rock-salt LaP [Fm3̄m, no. 225] by DFT (r2SCAN) → E_form -1.8 eV/atom [lab value: formation enthalpy = -72.2 kcal/mol (NaCl type)]
Na₂Ti₃O₇ [P2₁/m, no. 11] by r²SCANh → E_form -3.0 eV/atom [lab value: formation enthalpy = -3482 kJ/mol (298 K, Kubaschewski's thermochemical tables)]
hauerite (MnS₂) by r²SCAN+rVV10 → E_form -0.7 eV/atom [lab value: formation enthalpy = -53.5 kcal/mol (298 K)]
rock-salt SrSe [Fm-3m] by HSE06+D3 → computed Eg 3.0 eV [lab value: band gap = 3.81 eV (single crystal, optical spectra)]
CaV₂O₆ [C2/m, no. 12] by DFT (r2SCAN) → low-frequency dielectric constant 11 [lab value: static permittivity = 10.2 (monoclinic, ceramic, microwave frequency, 95.5% dense)]
Bi₂WO₆ [Pca2₁, no. 29] by r²SCAN+D3 → E_form -1.9 eV/atom [lab value: formation enthalpy = -1.659 eV/atom (oxide-melt solution calorimetry)]
CsGdHgSe₃ [Cmcm, no. 63] by vdW-DF-cx → unit-cell edge length a 4.254 Å, b 15.776 Å, lattice parameter c 11.015 Å [lab value: a = 4.276, b = 15.877, c = 11.114 Å (153 K, diffraction, on the paper's own axes)]
witherite (BaCO3) [Pnma] by r²SCAN+D4 → unit-cell edge length a 6.349 Å, b 5.323 Å, lattice parameter c 8.931 Å [lab value: a = 6.428, b = 5.316, c = 8.892 Å (diffraction, on the paper's own axes)]
half-Heusler HfCoSb by HSE06+D3 → computed Eg 1.6 eV
hexagonal close-packed Lu by rVV10 → spin moment of lutetium 0.00 μ_B
GdMnO₃ [Pnma, no. 62] by r²SCANh → TD 481 K [lab value: Debye temperature = 474 K (calorimetric, approximate, from low-temperature specific heat)]
CoP [Pnma, no. 62] by vdW-DF-cx → average volume per atom 11 Å³/atom [lab value: volume = 11.66 Å³/atom (diffraction)]